First-principles data

- IrRh2Co4Ni in I4/mmm: r²SCAN formation enthalpy 0.01 eV per atom
- Zn2Cd4S5Te in Cm, no. 8, neutral Cd vacancy (site 2 of 4), 24-atom cell, μ_i = μ_i(pure element): r2SCAN+D3(BJ)-ATM (remark: doubtful: it includes the strain energy of another functional's geometry) E_form 4.00 eV
- V3Te in Pm-3n, no. 223: HSE computed E_gap 0.00 eV
- MnIr3 in I4/mmm, neutral B interstitial, 32-atom cell: r2SCAN+rVV10 DOS near E_F (about ±0.4 eV) 0.799 states/eV per atom, spin polarization near the Fermi level -1.62 %, total magnetic moment per cell 1.249 μB, maximum spin magnetic moment on a single atom 3.500 μB
- PdFeNb6 in Pm-3, no. 200: r²SCAN a-axis lattice constant 5.114 Å, crystal density 8.935 g cm⁻³, average nearest-neighbour interatomic distance 2.599 Å, average distance from Pd to its 12 nearest neighbors 2.869 Å
- RhCoLa2O6 in R-3, no. 148: PET-OMat-S (machine-learned potential) G_Hill 44.86 GPa, E_VRH 121.9 GPa, elastic stiffness constant C11 221.8 GPa, elastic stiffness constant C12 137.2 GPa, elastic stiffness constant C13 97.93 GPa, elastic stiffness constant C33 194.8 GPa
- Al2RhIrFe2Ti2 in P-4m2, no. 115, neutral Ir vacancy, periodic cell with 32 atoms: HSE computed maximum gap around the Fermi energy 1.131 eV, computed energy of the lowest unoccupied state relative to the highest occupied state 0.000 eV
- Ni3Pd3GeSi2 in P31m, no. 157, Ga substituting for Si, 1/6 substitution: GGA-PBEsol DOS near E_F (about ±0.4 eV) 0.325 states/eV per atom
- RuTi, (110) surface slab, ~9 Å thick, outermost Ti replaced by Ta: r2SCAN+rVV10 vacuum work function 4.85 eV
- Zn2HgMg3Te6 in P3m1, no. 156, neutral Mg on the Te site (site 4 of 6), periodic cell with 36 atoms: r²SCAN computed maximum gap around the Fermi energy 0.830 eV, computed energy of the lowest unoccupied state relative to the highest occupied state 0.000 eV
- GaCu2AuS4 in I-42m, no. 121, neutral S self-interstitial, periodic cell with 32 atoms: r²SCAN DOS near E_F (about ±0.4 eV) 0.519 states/eV per atom
- NiCr4 in Fmmm, no. 69, (010) face, thickness t = 7.7 Å: HSE12 DOS near E_F (about ±0.2 eV) 0.558 states/eV per atom
- Au3Y2Ca2 in R-3m, no. 166, (10-11) face, thickness t = 8.5 Å: DFT-LDA DOS near E_F (about ±0.2 eV) 0.690 states/eV per atom
- YAcRb2Se4 in P2/m, no. 10, As substituting for Se (next to 2 Ac, 3 Rb and 1 Y), 1/16 substitution: TM computed maximum gap around the Fermi energy 1.431 eV, computed energy of the lowest unoccupied state relative to the highest occupied state 0.264 eV
- Li2PdBr6 in P-31m, neutral Br-on-Li antisite, 27-atom cell, from the pure elements: DFT-LDA (remark: doubtful: it includes the strain energy of another functional's geometry) E_form 4.46 eV
- Co2YLa in Amm2, no. 38, (010) face, thickness t = 10.0 Å: r²SCAN DOS near E_F (about ±0.2 eV) 0.910 states/eV per atom
- Nb3Te4 in P6_3/m, no. 176, Ca substituting for Nb, 1/12 substitution: HSE substitution energy E_sub -0.52 eV
- Cu3Ni in P4/mmm, no. 123: HSE computed E_gap 0.00 eV; vs expt.: Cu0.75Ni0.25 (alloy, Fm-3m): band gap = 0 eV (metallic, no gap)
- Al6MoTi in P4/mmm, no. 123, neutral Ti vacancy, periodic cell with 32 atoms: r2SCAN-L DOS near E_F (about ±0.4 eV) 0.385 states/eV per atom
- ordered Cd0.75Hg0.25Te in Amm2, no. 38: HSE computed maximum gap around the Fermi energy 0.965 eV, computed energy of the lowest unoccupied state relative to the highest occupied state 0.965 eV; vs expt.: Cd0.75Hg0.25Te (alloy, F-43m): optical gap = 1.15 eV (film, electrodeposited as x = 0.72, annealed at 300 C with Hg loss, optical absorption)
- Sn3Sb2Se6 in P-31m, no. 162, (10-11) face, thickness t = 9.3 Å: GGA-PBEsol electron affinity 3.85 eV
- Cu2Ta in P6/mmm, no. 191, Zr substituting for Ta, 1/12 substitution: r²SCAN a-axis lattice constant 4.249 Å, lattice constant c 2.605 Å, average nearest-neighbor distance at the 14-coordinate dopant site 2.782 Å, volume change per atom 0.839 %
- AlSc6N7 in C2/m, no. 12: r2SCAN+D3(BJ) (remark: doubtful) m_e* 0.28 m₀
- Heusler AlNi2Hf, (110) face, thickness t = 4.3 Å: HSE computed E_gap 0.00 eV; vs expt.: bulk AlNi2Hf (Fm-3m): band gap = 0 eV (a metal, no gap)